Formula  Symmetry  System  Method  Remark  Result  lab value
La₂NiPtGe₄  No. 38  superlattice period 1 + 1  HSEsol  -  calculated band gap 0.00 eV  -
Nb2Co3Ge  P63/mmc  -  r2SCAN meta-GGA  -  density 9.321 g/cm³; mean distance to the nearest neighbour 2.483 Å; lattice constant a 4.855 Å; lattice constant c 7.598 Å; mean distance from Ge to its 6 nearest neighbours 2.387 Å  -
Ti₂Fe₃As₂  No. 160  -  DFT (PBEsol)  -  energy of formation -0.63 eV per atom  -
Pb₄SSeTe₂  No. 166  -  r2SCAN meta-GGA  -  mean electron mass 0.15 electron masses  -
3R-AgAlO₂  -  -  HSE06 hybrid DFT  -  lattice constant a 2.888 Å; lattice constant c 18.33 Å; density 6.279 g/cm³; mean distance to the nearest neighbour 1.966 Å; mean distance from Al to its 6 nearest neighbours 1.920 Å  a = 2.89, c = 18.27 Å (3-layer polytype, powder)
PdAuIn3  P2/c  2 + 2 superlattice  r2SCAN meta-GGA  -  density of states within about 0.4 eV of the Fermi level 0.290 states/eV per atom  -
NaCl-type KBr  -  -  AM05  -  mean electronic relative permittivity 2.505; long-wavelength refractive index (mean over directions) 1.583; birefringence (extraordinary less ordinary index) 0.000  electronic permittivity = 2.3 (square of refractive index), refractive index = 1.56 (at 632 nm)
InGaP₂  No. 113  superlattice period 2 + 2  HSE06 hybrid DFT  -  mean electron mass 0.31 electron masses  InGaP2 (alloy, F-43m): electron mass = 0.092 m_e (film, optically detected cyclotron resonance)
wurtzite CdSe  -  -  HSE06 hybrid DFT  -  shear modulus (Hill average) 16.11 GPa; Young's modulus (Hill average) 43.70 GPa; elastic constant C11 73.52 GPa; elastic constant C12 42.57 GPa; elastic constant C13 35.65 GPa; elastic constant C33 82.19 GPa  shear modulus = 15.3 GPa, Young's modulus = 42 GPa, C11 = 74.9 GPa (single crystal, 298 K), C12 = 46.09 GPa (single crystal, 298 K), C13 = 39.26 GPa (single crystal, 298 K), C33 = 83.6 GPa (hexagonal)
FePtNiCu  I-4m2  -  DFT-LDA  -  density of states within about 0.4 eV of the Fermi level 0.672 states/eV per atom; spin polarisation near the Fermi level -31.99 %; largest spin moment on one atom 2.895 μB  -
SrMg₂SnGe  No. 107  superlattice period 1 + 1  PET-OMat-S (machine-learned potential)  -  elastic Debye temperature 256.7 K  -
Ru₂BiSb  No. 26  superlattice period 1 + 1  SevenNet-0 (machine-learned potential)  -  shear modulus (Hill average) 28.81 GPa; Young's modulus (Hill average) 80.05 GPa; highest zone-centre vibration of the computed cell 161.8 cm⁻¹; Poisson's ratio (Hill average) 0.389; longitudinal speed of sound in a polycrystal 3.772 km/s; transverse speed of sound in a polycrystal 1.606 km/s  -
Ti₃V₃MoFe  No. 146  superlattice period 1 + 1  LAK  doubtful: it includes the strain energy of another functional's geometry  energy of formation 0.21 eV per atom  -
Pt₆AlGa  No. 166  superlattice period 2 + 2  optPBE-vdW  -  density of states within about 0.4 eV of the Fermi level 0.607 states/eV per atom  -
SrCu₂O₂  No. 141  -  r2SCAN meta-GGA  -  energy of formation -1.55 eV per atom  -
KNbO₃  No. 38  -  HSE06 hybrid DFT  -  energy of formation -2.65 eV per atom  formation enthalpy = -1336 kJ/mol (orthorhombic perovskite, powder, 298 K, oxide melt solution calorimetry with thermochemical cycle)
HgAsP  No. 57  superlattice period 2 + 2  r2SCAN meta-GGA  -  calculated band gap 0.00 eV  -
ZrVPt4Ga2  P-3m1  2 + 2 superlattice  mBEEF  -  calculated band gap 0.00 eV  -
Ta₃Nb₃Zn₂  No. 155  superlattice period 1 + 1  SevenNet-0 (machine-learned potential)  -  bulk modulus 173 GPa  -
Ti4ZnGaN2  P-3m1  2 + 2 superlattice  r2SCAN meta-GGA  -  energy of formation -1.25 eV per atom  -
GdLuCu2Si2  P-3m1  1 + 1 superlattice  DFT (PBEsol)  -  net moment 1.18 μB per atom  -
Mg₄Ta₂Pd₃Pt₃  No. 51  superlattice period 2 + 2  r2SCAN meta-GGA  -  density of states within about 0.4 eV of the Fermi level 0.421 states/eV per atom  -
Mn₂SSe₂  -  2D sheet  DFT-LDA  -  net moment 1.29 μB per atom  -
Gd2B3C2  Cmmm  -  mBEEF  -  density of states within about 0.4 eV of the Fermi level 0.230 states/eV per atom; spin polarisation near the Fermi level 5.30 %; largest spin moment on one atom 6.929 μB  -